compound  symmetry  case  method  remark  result  measured
MgZnSi$_2$O$_6$  Cm, No. 8  -  HSE06@PBE  -  calculated direct band gap 3.771 eV  -
face-centered cubic gold  -  -  GGA-PBEsol  -  bulk modulus K 177 GPa  bulk modulus = 167 GPa (fcc, ultrasonic)
LuLaRu$_6$Si$_4$  P6/mmm, No. 191  external pressure of 3 GPa  PW91  -  average DOS within approximately ±0.4 eV of the Fermi level 0.798 states/eV per atom  -
MgB$_2$ZrO$_6$  R-3, No. 148  -  GGA-PBEsol  -  volumetric mass density 3.928 g/cm³; mean distance to the closest neighbouring atom 1.529 Å; unit-cell edge length a 4.756 Å; cell parameter along the c axis 15.09 Å; Zr-site bond length averaged over the 6 nearest neighbours 2.105 Å  -
Co$_2$GeSi$_2$  I4/mmm, No. 139  -  MACE-MPA-0 (machine-learned potential)  -  lowest zone-center optical phonon frequency (negative if imaginary) -123.1 cm⁻¹  -
sodium acid fluoride  R-3m, No. 166  -1.2% uniaxial strain parallel to [0001]  PBE+D3(BJ)  -  E$_{strain}$ 0.391 meV per atom; σ (uniaxial, tension positive) -0.837 GPa  -
MgZnAl$_4$O$_8$  F-43m, No. 216  (001) plane strained biaxially by +1.2%  PET-OMAD-S (machine-learned potential)  -  E$_{strain}$ 2.158 meV per atom; mean in-plane stress σ$_∥$ (positive = tensile) 2.994 GPa  -
Sn$_2$GeSi  P-4m2, No. 115  +0.5% uniaxial strain parallel to [110]  GGA-PBE  -  atomic volume 29.0 Å³ per atom  -
SrH$_4$O$_3$  Pmc2$_1$, No. 26  +1.6% biaxial strain parallel to (100), zero out-of-plane strain  optB88-vdW  -  calculated E$_g$ 4.34 eV  -
wurtzite aluminium antimonide  -  [1-100], [0001] shear strain component = +4.5%  GGA-PBEsol  -  mean distance to the closest neighbouring atom 2.660 Å; shortest Sb–neighbor distance in the first coordination shell 2.658 Å; longest Sb–neighbour distance in the first coordination sphere 2.681 Å  -
In$_3$GaN$_4$  P-43m, No. 215  (001) plane strained biaxially by +1.5%  GGA-PBEsol  -  atomic volume 14.5 Å³ per atom  -
Ni$_2$BiSb  P-6m2, No. 187  -  SevenNet-0 (machine-learned potential)  -  modulus of rigidity (Hill average) 27.51 GPa; VRH Young's modulus 75.85 GPa; elastic stiffness constant C$_{11}$ 141.1 GPa; elastic stiffness constant C$_{12}$ 93.74 GPa; elastic stiffness constant C$_{13}$ 78.60 GPa; elastic stiffness constant C$_{33}$ 151.4 GPa  -
BaTi$_3$O$_6$  P4/mmm, No. 123  -  GGA-PBEsol  -  net magnetization 0.17 μ_B/atom  -
wurtzite cadmium monosulfide  -  uniaxial ε_[11-20] = +2%, ε$_⊥$ = 0  PET-MAD-S 1.6 (machine-learned potential)  -  E$_{strain}$ 2.559 meV per atom; σ (uniaxial, tension positive) 1.638 GPa  -
Ca4PdO6  R-3c  -2.4% biaxial strain in the (0001) plane  r²SCAN  -  calculated direct band gap 2.167 eV  -
SnGe$_3$Se$_4$  Pm, No. 6  -1% uniaxial strain parallel to [100]  HSE06@PBE  -  calculated direct band gap 1.309 eV  -
2H-CuGaO2  P63/mmc  -1.5% biaxial strain in the (0001) plane  GGA-PBE  -  atomic volume 11.2 Å³ per atom  unstrained CuGaO2 (R-3m): volume = 11.32 Å³/atom (diffraction)
Sr2RuSnO6  C2/m  +1% uniaxial strain along [001]  GGA-PBE  -  atomic volume 13.2 Å³ per atom  -
ScPb$_2$TaO$_6$  Pmm2, No. 25  (001) plane strained biaxially by -0.5%  GGA-PBEsol  -  calculated E$_g$ 2.45 eV  -
Hf$_3$ZrO$_8$  I-42m, No. 121  -  GGA-PBE  -  configurational energy (P-4m2 ordering taken as zero) -0.205 meV per atom  -
L10 PtZn  -  -  GGA-PBE  -  bulk modulus K 176 GPa  -
LiAg  P3m1, No. 156  +2% uniaxial strain parallel to [11-20]  GGA-PBE  -  atomic volume 17.6 Å³ per atom  unstrained LiAg (Pm-3m): volume = 15.90 Å³/atom (diffraction)
LiBi$_6$Se$_8$  R-3, No. 148  -  r²SCAN  doubtful: it includes the strain energy of another functional's geometry  E$_{form}$ -0.33 eV/atom  -
LaFe$_2$Pb$_2$  I4/mmm, No. 139  -  GGA-PBEsol  -  volumetric mass density 9.877 g/cm³; mean distance to the closest neighbouring atom 2.786 Å; unit-cell edge length a 4.316 Å; cell parameter along the c axis 12.01 Å; La-site bond length averaged over the 8 nearest neighbours 3.397 Å  -